Calculated properties

1. LaBi2O4I in P4/mmm: r²SCAN pressure coefficient dω/dp of the highest optical phonon 4.7 cm-1/GPa, −d ln ω_max/d ln V 0.57, lowest Grüneisen parameter among modes from 50 cm-1 upward 0.37, bulk modulus 60 GPa
2. Cu8O7 in I-4m2: r²SCAN pressure coefficient dω/dp of the highest optical phonon 5.7 cm-1/GPa, −d ln ω_max/d ln V 1.06, lowest Grüneisen parameter among modes from 50 cm-1 upward -0.5, bulk modulus 126 GPa
3. A15 Mo3Ga in Pm-3n: r²SCAN pressure coefficient dω/dp of the highest optical phonon 3.3 cm-1/GPa, −d ln ω_max/d ln V 2.92, lowest Grüneisen parameter among modes from 50 cm-1 upward 1.4, bulk modulus 242 GPa
4. SrMoO3 in P4/mmm: r2SCAN+U pressure coefficient dω/dp of the highest optical phonon 8.3 cm-1/GPa, −d ln ω_max/d ln V 2.28, lowest Grüneisen parameter among modes from 50 cm-1 upward 0.63, bulk modulus 181 GPa
5. chalcopyrite MgGeAs2: r²SCAN pressure coefficient dω/dp of the highest optical phonon 7.1 cm-1/GPa, −d ln ω_max/d ln V 1.44, lowest Grüneisen parameter among modes from 50 cm-1 upward -1.7, bulk modulus 59 GPa
6. YCrO4 in I4122: r2SCAN+U pressure coefficient dω/dp of the highest optical phonon 6.2 cm-1/GPa, −d ln ω_max/d ln V 0.94, lowest Grüneisen parameter among modes from 50 cm-1 upward -9.8, bulk modulus 135 GPa [experimental value: YCrO4 (zircon, I41/amd): bulk modulus = 136 GPa (powder, 300 K, high-pressure XRD)]
7. WC-type NbN: r²SCAN pressure coefficient dω/dp of the highest optical phonon 3.7 cm-1/GPa, −d ln ω_max/d ln V 2.30, lowest Grüneisen parameter among modes from 50 cm-1 upward 1.64, bulk modulus 330 GPa [experimental value: NbN (hexagonal epsilon-NbN, P63/mmc): bulk modulus = 373.3 GPa (ceramic, 300 K, ultrasonic interferometry)]
8. Ti6Pd7Al16 in Fm-3m: r²SCAN pressure coefficient dω/dp of the highest optical phonon 4.4 cm-1/GPa, −d ln ω_max/d ln V 1.52, lowest Grüneisen parameter among modes from 50 cm-1 upward 0.9, bulk modulus 137 GPa
9. InGa3Sb4 in P-43m: r2SCAN+rVV10 pressure coefficient dω/dp of the highest optical phonon 5.3 cm-1/GPa, −d ln ω_max/d ln V 1.30, lowest Grüneisen parameter among modes from 50 cm-1 upward -1.9, bulk modulus 53 GPa
10. Sr2MgOsO6 in I4/m: r²SCAN pressure coefficient dω/dp of the highest optical phonon 6.2 cm-1/GPa, −d ln ω_max/d ln V 1.11, lowest Grüneisen parameter among modes from 50 cm-1 upward 0.66, bulk modulus 145 GPa
11. CeMnGe in P4/nmm: r²SCAN pressure coefficient dω/dp of the highest optical phonon 4.2 cm-1/GPa, −d ln ω_max/d ln V 1.17, lowest Grüneisen parameter among modes from 50 cm-1 upward 0.6, bulk modulus 63 GPa
12. Ga7AlSb8 in F-43m: r2SCAN+rVV10 pressure coefficient dω/dp of the highest optical phonon 7.3 cm-1/GPa, −d ln ω_max/d ln V 1.27, lowest Grüneisen parameter among modes from 50 cm-1 upward -1.8, bulk modulus 56 GPa
13. SrSi2O5 in Cmce: r²SCAN pressure coefficient dω/dp of the highest optical phonon 3.6 cm-1/GPa, −d ln ω_max/d ln V 0.41, lowest Grüneisen parameter among modes from 50 cm-1 upward 0.25, bulk modulus 128 GPa
14. Ta2Mo2C3 in C2/m: r²SCAN pressure coefficient dω/dp of the highest optical phonon 3.2 cm-1/GPa, −d ln ω_max/d ln V 1.08, lowest Grüneisen parameter among modes from 50 cm-1 upward -0.5, bulk modulus 237 GPa
15. karrooite (MgTi2O5): r²SCAN pressure coefficient dω/dp of the highest optical phonon 5.2 cm-1/GPa, −d ln ω_max/d ln V 1.15, lowest Grüneisen parameter among modes from 50 cm-1 upward -1.31, bulk modulus 176 GPa [experimental value: bulk modulus = 167 GPa (single crystal, high-pressure single-crystal X-ray diffraction to 8 GPa)]
16. Ca2MgO3 in P-3m1: r²SCAN pressure coefficient dω/dp of the highest optical phonon 4.6 cm-1/GPa, −d ln ω_max/d ln V 1.03, lowest Grüneisen parameter among modes from 50 cm-1 upward 1.03, bulk modulus 129 GPa